Computed values

Within GGA-PBEsol, wurtzite AsIn is found to have a shear modulus (Hill average) of 25.42 GPa, a Young's modulus (Hill average) of 66.18 GPa, an elastic constant C11 of 92.13 GPa, an elastic constant C12 of 41.87 GPa, an elastic constant C13 of 30.87 GPa and an elastic constant C33 of 108.7 GPa. Measurements on AsIn (F-43m) find a shear modulus of 28 GPa and a Young's modulus of 74 GPa.
cubic Fe in Fm$\bar{3}$m was studied in EAM (force field), where its shear modulus (Hill average) equals 28.67 GPa, its Young's modulus (Hill average) equals 78.59 GPa, its elastic constant C11 equals 105.5 GPa, its elastic constant C12 equals 98.76 GPa, its elastic constant C44 equals 80.00 GPa and its Poisson's ratio (Hill average) equals 0.370. In the lab, Fe (α bcc, Im-3m) shows a shear modulus of 82 GPa. In the lab, Fe (α) shows a Poisson's ratio of 0.29 (298 K, isotropic solid). In the lab, Fe (α, Im-3m) shows a Young's modulus of 200 GPa.
Within MACE-MPA-0 (machine-learned potential), monoclinic GeS$_8$Si$_2$Sn in P2 (remark: doubtful: it relaxed to a cell whose proportions differ from the given one's by over 8%) is found to have a shear modulus (Hill average) of 4.82 GPa, a Young's modulus (Hill average) of 11.89 GPa, a Poisson's ratio (Hill average) of 0.234, a longitudinal speed of sound in a polycrystal of 2.714 km/s, a transverse speed of sound in a polycrystal of 1.600 km/s and an elastic Debye temperature of 158.3 K.
tetragonal BaHf$_2$O$_6$Sr in P4/mmm (in the SrPbHf$_2$O$_6$ lattice) was studied in SevenNet-l3i5 (machine-learned potential), where its shear modulus (Hill average) equals 100.3 GPa, its Young's modulus (Hill average) equals 251.9 GPa, its elastic constant C11 equals 345.1 GPa, its elastic constant C12 equals 86.84 GPa, its elastic constant C13 equals 84.80 GPa and its elastic constant C33 equals 344.5 GPa.
Within PET-OMat-S (machine-learned potential), cubic PdPtSi in F$\bar{4}$3m (in the PtCoSi lattice) is found to have a shear modulus (Hill average) of 66.45 GPa, a Young's modulus (Hill average) of 186.2 GPa, an elastic constant C11 of 401.9 GPa, an elastic constant C12 of 271.4 GPa, an elastic constant C44 of 67.26 GPa and a Poisson's ratio (Hill average) of 0.401.
trigonal C$_2$SiZr in P3m1 was studied in PET-MAD-S 1.6 (machine-learned potential), where its shear modulus (Hill average) equals 79.81 GPa, its Young's modulus (Hill average) equals 206.0 GPa, its elastic constant C11 equals 296.1 GPa, its elastic constant C12 equals 87.37 GPa, its elastic constant C13 equals 89.28 GPa and its elastic constant C33 equals 357.3 GPa.
rhombohedral B$_2$NP in R3m was studied in GGA-PBEsol, where its shear modulus (Hill average) equals 187.1 GPa, its Young's modulus (Hill average) equals 438.6 GPa, its elastic constant C11 equals 444.2 GPa, its elastic constant C12 equals 98.60 GPa, its elastic constant C13 equals 80.72 GPa and its elastic constant C33 equals 613.7 GPa.
Within MACE-MPA-0 (machine-learned potential), trigonal CrMoN$_3$Ti in P3m1 is found to have a shear modulus (Hill average) of 66.11 GPa, a Young's modulus (Hill average) of 181.3 GPa, an elastic constant C11 of 371.3 GPa, an elastic constant C12 of 168.9 GPa, an elastic constant C13 of 194.8 GPa and an elastic constant C33 of 272.7 GPa.
Within SevenNet-0 (machine-learned potential), Sc2TiBiO6 in R3 is found to have a shear modulus (Hill average) of 46.29 GPa, a Young's modulus (Hill average) of 124.2 GPa, an elastic constant C11 of 216.6 GPa, an elastic constant C12 of 120.8 GPa, an elastic constant C13 of 96.04 GPa and an elastic constant C33 of 151.9 GPa.
orthorhombic B$_2$CoNi$_3$ in Fmm2 was studied in PET-OMat-S (machine-learned potential), where its shear modulus (Hill average) equals 100.9 GPa and its Young's modulus (Hill average) equals 267.7 GPa.
Pb2TiFeO6 in P4/mmm was studied in PET-OMat-S (machine-learned potential), where its shear modulus (Hill average) equals 72.74 GPa, its Young's modulus (Hill average) equals 186.9 GPa, its elastic constant C11 equals 232.1 GPa, its elastic constant C12 equals 106.6 GPa, its elastic constant C13 equals 109.0 GPa and its elastic constant C33 equals 194.3 GPa.
Within PET-OMat-S (machine-learned potential), rhombohedral As$_2$In$_5$PSb$_2$ in R3m is found to have a shear modulus (Hill average) of 21.18 GPa, a Young's modulus (Hill average) of 54.61 GPa, an elastic constant C11 of 73.72 GPa, an elastic constant C12 of 28.48 GPa, an elastic constant C13 of 25.08 GPa and an elastic constant C33 of 83.55 GPa.
Within GGA-PBEsol, trigonal AlIn$_3$N$_4$ in P3m1 is found to have a shear modulus (Hill average) of 61.47 GPa, a Young's modulus (Hill average) of 162.1 GPa, an elastic constant C11 of 230.8 GPa, an elastic constant C12 of 107.6 GPa and an elastic constant C13 of 96.94 GPa.
Within GGA-PBEsol, cubic CsF$_3$Hg in Pm$\bar{3}$m (in the CsPbF$_3$ lattice) is found to have a shear modulus (Hill average) of 11.90 GPa, a Young's modulus (Hill average) of 30.71 GPa, an elastic constant C11 of 39.76 GPa, an elastic constant C12 of 16.68 GPa and an elastic constant C44 of 12.15 GPa.
orthorhombic CdHg$_3$SeTe$_3$ in Pmm2 was studied in MACE-MPA-0 (machine-learned potential), where its shear modulus (Hill average) equals 13.75 GPa, its Young's modulus (Hill average) equals 36.56 GPa, its Poisson's ratio (Hill average) equals 0.330, its longitudinal speed of sound in a polycrystal equals 2.799 km/s, its transverse speed of sound in a polycrystal equals 1.411 km/s and its elastic Debye temperature equals 143.5 K.
Within MACE-MPA-0 (machine-learned potential), rhombohedral CoCu$_2$Ni$_2$ in R3m is found to have a shear modulus (Hill average) of 76.49 GPa, a Young's modulus (Hill average) of 199.3 GPa, an elastic constant C11 of 299.5 GPa, an elastic constant C12 of 121.8 GPa, an elastic constant C13 of 88.00 GPa and an elastic constant C33 of 322.4 GPa.
Within PBE+D3(BJ), trigonal LaScTe$_3$ in P3m1 is found to have a shear modulus (Hill average) of 4.75 GPa, a Young's modulus (Hill average) of 13.40 GPa, an elastic constant C11 of 37.14 GPa, an elastic constant C12 of 19.58 GPa and an elastic constant C13 of 20.09 GPa.
Within MACE-MPA-0 (machine-learned potential), MnCrGa2 in Fm-3m is found to have a shear modulus (Hill average) of 24.47 GPa, a Young's modulus (Hill average) of 67.42 GPa, an elastic constant C11 of 96.85 GPa, an elastic constant C12 of 89.39 GPa, an elastic constant C44 of 64.78 GPa and a Poisson's ratio (Hill average) of 0.378.
cubic perovskite O$_3$PbSn was studied in GGA-PBEsol, where its shear modulus (Hill average) equals 86.32 GPa, its Young's modulus (Hill average) equals 220.1 GPa, its elastic constant C11 equals 293.4 GPa, its elastic constant C12 equals 97.47 GPa and its elastic constant C44 equals 79.32 GPa.
tetragonal AsBiCu$_2$Mn$_2$ in P4mm was studied in SevenNet-l3i5 (machine-learned potential), where its shear modulus (Hill average) equals 25.10 GPa, its Young's modulus (Hill average) equals 65.02 GPa, its elastic constant C11 equals 92.96 GPa, its elastic constant C12 equals 38.62 GPa, its elastic constant C13 equals 28.20 GPa and its elastic constant C33 equals 100.4 GPa.
Within PBE+D3(BJ), cubic InN in F$\bar{4}$3m is found to have a shear modulus (Hill average) of 50.49 GPa, a Young's modulus (Hill average) of 133.7 GPa, an energy relative to the wurtzite structure of 9.73 meV/atom, a Poisson's ratio (Hill average) of 0.324, a Vickers hardness (empirical estimate) of 7.624 GPa and a longitudinal speed of sound in a polycrystal of 5.386 km/s. When InN (P63mc) is measured, the Vickers hardness is 11.2 GPa.
rhombohedral GeIr$_4$Si$_3$ in R3 was studied in PET-OMat-S (machine-learned potential), where its shear modulus (Hill average) equals 75.33 GPa, its Young's modulus (Hill average) equals 203.5 GPa, its elastic constant C11 equals 333.9 GPa, its elastic constant C12 equals 177.2 GPa, its elastic constant C13 equals 172.8 GPa and its elastic constant C33 equals 331.2 GPa.
CdZnGa4O8 in F-43m was studied in MACE-MPA-0+D3(BJ) (machine-learned potential), where its shear modulus (Hill average) equals 60.28 GPa, its Young's modulus (Hill average) equals 161.2 GPa, its elastic constant C11 equals 210.5 GPa, its elastic constant C12 equals 142.7 GPa, its elastic constant C44 equals 88.54 GPa and its Poisson's ratio (Hill average) equals 0.337.
monoclinic MoTaW$_2$ in P2/m was studied in SevenNet-0 (machine-learned potential), where its shear modulus (Hill average) equals 44.12 GPa, its Young's modulus (Hill average) equals 125.3 GPa, its Poisson's ratio (Hill average) equals 0.420, its longitudinal speed of sound in a polycrystal equals 4.460 km/s, its transverse speed of sound in a polycrystal equals 1.655 km/s and its elastic Debye temperature equals 219.2 K.
Within MACE-MPA-0 (machine-learned potential), rhombohedral CoCu in R$\bar{3}$m is found to have a shear modulus (Hill average) of 76.98 GPa, a Young's modulus (Hill average) of 201.4 GPa, an energy relative to the P-6m2 structure of -15.04 meV/atom, a Poisson's ratio (Hill average) of 0.308, a longitudinal speed of sound in a polycrystal of 5.591 km/s and a transverse speed of sound in a polycrystal of 2.944 km/s.
Within rigid-ion Morse (force field), ScAlO3 in Pm-3m is found to have a shear modulus (Hill average) of 109.8 GPa, a Young's modulus (Hill average) of 275.3 GPa, an energy relative to the R-3c structure of 346.0 meV/atom, a Poisson's ratio (Hill average) of 0.253, a longitudinal speed of sound in a polycrystal of 9.116 km/s and a transverse speed of sound in a polycrystal of 5.240 km/s. In experiments on ScAlO3 (Pnma), the longitudinal speed of sound is 9.25 km/s (polycrystal, bulk density 4.15 g/cm3) and the transverse speed of sound is 4.86 km/s (polycrystal, bulk density 4.15 g/cm3). In experiments on ScAlO3 (perovskite, Pnma), the shear modulus is 140 GPa (isotropic aggregate).
monoclinic N$_7$Nb$_2$Ti$_5$ in C2/m was studied in PET-OMat-S (machine-learned potential), where its shear modulus (Hill average) equals 140.7 GPa and its Young's modulus (Hill average) equals 360.5 GPa.
Within SevenNet-0 (machine-learned potential), tetragonal Co$_2$NbTa in P4/mmm is found to have a shear modulus (Hill average) of 18.99 GPa, a Young's modulus (Hill average) of 54.96 GPa, an elastic constant C11 of 200.2 GPa, an elastic constant C12 of 158.7 GPa, an elastic constant C13 of 155.8 GPa and an elastic constant C33 of 217.2 GPa.
Within MACE-MPA-0 (machine-learned potential), tetragonal Ba$_2$NbO$_6$Zr in P4/mmm is found to have a shear modulus (Hill average) of 75.24 GPa, a Young's modulus (Hill average) of 193.2 GPa, an elastic constant C11 of 245.3 GPa, an elastic constant C12 of 115.4 GPa, an elastic constant C13 of 85.49 GPa and an elastic constant C33 of 278.3 GPa.
monoclinic Al$_2$O$_5$Si in C2/c was studied in GGA-PBEsol, where its shear modulus (Hill average) equals 145.0 GPa, its Young's modulus (Hill average) equals 362.1 GPa and its energy relative to the P-1 structure equals 53.25 meV/atom. In experiments on Al2O5Si (sillimanite, Pnma), the shear modulus is 92.86 GPa (single crystal, 298 K, Hill average from single-crystal elastic constants, Brillouin scattering) and the Young's modulus is 235.9 GPa.
Within SevenNet-0 (machine-learned potential), orthorhombic CN$_3$Nb$_4$ in Cmmm is found to have a shear modulus (Hill average) of 75.08 GPa, a Young's modulus (Hill average) of 206.9 GPa, a Poisson's ratio (Hill average) of 0.378, a longitudinal speed of sound in a polycrystal of 6.950 km/s, a transverse speed of sound in a polycrystal of 3.083 km/s and an elastic Debye temperature of 463.2 K.
Ni in Fm-3m was studied in PET-OMat-S (machine-learned potential), where its shear modulus (Hill average) equals 93.11 GPa, its Young's modulus (Hill average) equals 242.9 GPa, its elastic constant C11 equals 283.6 GPa, its elastic constant C12 equals 168.2 GPa, its elastic constant C44 equals 128.4 GPa and its Poisson's ratio (Hill average) equals 0.304. Experimentally, it has a shear modulus of 79 GPa (fcc, commercial purity), a Young's modulus of 200 GPa (annealed), a C11 of 250 GPa (298 K), a C12 of 151 GPa, a C44 of 130.9 GPa (single crystal, 4 K, 10 MHz pulse-echo) and a Poisson's ratio of 0.31 (fcc, 298 K).